DFT results

Crystal & Symmetry & System & Method & Remark & Heat of formation [eV per atom] & measured \\
\hline
As2 Ca4 Se1 & P-6m2, No. 187 & - & revTPSS & doubtful: it includes the strain energy of another functional's geometry & -1.14 & - \\
Co3 Nb1 Ru2 & P3m1, No. 156 & - & DFT-PBEsol & - & 0.19 & - \\
La1 Lu1 O7 Si2 & C2, No. 5 & - & revTPSS & doubtful: it includes the strain energy of another functional's geometry & -3.24 & - \\
CuPt-ordered Ga2PAs & R3m & - & DFT-PBE & - & -0.37 & - \\
InBGaAl2As5 & R3m & - & optB88-vdW & doubtful: it includes the strain energy of another functional's geometry & -0.18 & - \\
Ca2 Mn1 O5 V1 & Ima2, No. 46 & - & PBE+U & - & -2.74 & - \\
AlB3N3P & Pmm2 & - & r2SCAN+D3(BJ) & - & -0.67 & - \\
beta-trisilicon tetranitride & P63/m, No. 176 & started as P63 & PW91 & doubtful: it includes the strain energy of another functional's geometry & -1.05 & formation enthalpy -828 kJ/mol (powder, 298.15 K, fluorine combustion calorimetry) \\
As1 Cr1 La1 S1 & P4/nmm, No. 129 & - & SCAN & doubtful: it includes the strain energy of another functional's geometry & -1.28 & - \\
La1 Mo1 P3 & Ama2, No. 40 & - & SevenNet-0 (machine-learned potential) & doubtful: it relaxed to a cell whose proportions differ from the given one's by over 8% & -0.56 & - \\
La4PdNiO8 & C2/m & - & DFT-PBEsol & not the ground state; doubtful: it includes the strain energy of another functional's geometry & -2.58 & - \\
O6 Pb1 Sn1 Sr2 & I4/m, No. 87 & - & DFT (LDA) & - & -2.41 & - \\
tungsten monocarbide & R3m, No. 160 & - & PET-OMAD-S (machine-learned potential) & doubtful: it includes the strain energy of another functional's geometry & 0.00 & WC (P-6m2): formation enthalpy -41 kJ/mol (298 K) \\
Cd1 O8 W2 Zn1 & P2, No. 3 & - & TPSS & doubtful: it includes the strain energy of another functional's geometry & -1.83 & - \\
Ni1 Ru1 Si4 & R-3m, No. 166 & - & SCAN & doubtful: it includes the strain energy of another functional's geometry & -0.35 & - \\
Co1 Hf1 Pt2 Si4 & Pm, No. 6 & - & DFT-PBE & doubtful: it includes the strain energy of another functional's geometry & -0.52 & - \\
In3GaAl2Sb6 & Cm & - & PET-OMAD-S+D3(BJ) (machine-learned potential) & - & 0.00 & - \\
C4 Nb3 Ta1 & R-3m, No. 166 & - & r2SCAN+SOC & doubtful: it includes the strain energy of another functional's geometry & -0.71 & - \\
lead(II) zirconate & P4mm, No. 99 & - & DFT (LDA) & doubtful: it includes the strain energy of another functional's geometry & -2.79 & - \\
Sn3HfTi2O9 & P4mm & - & DFT-PBEsol & doubtful: it includes the strain energy of another functional's geometry & -2.37 & - \\
B1 lanthanum mononitride & - & - & DFT-PBE & - & -1.27 & formation enthalpy -301.5 kJ/mol, or -1.562 eV/atom (298 K) \\
zirconium monogermanide & Fm-3m, No. 225 & - & PET-OMat-S (machine-learned potential) & - & -0.75 & - \\
Co1 Cu2 Sn1 Te4 & C2, No. 5 & - & DFT (LDA) & doubtful: it includes the strain energy of another functional's geometry & 0.03 & - \\
C1 Mo4 N3 Zr8 & P-3m1, No. 164 & - & DFT-r2SCAN & - & -0.61 & - \\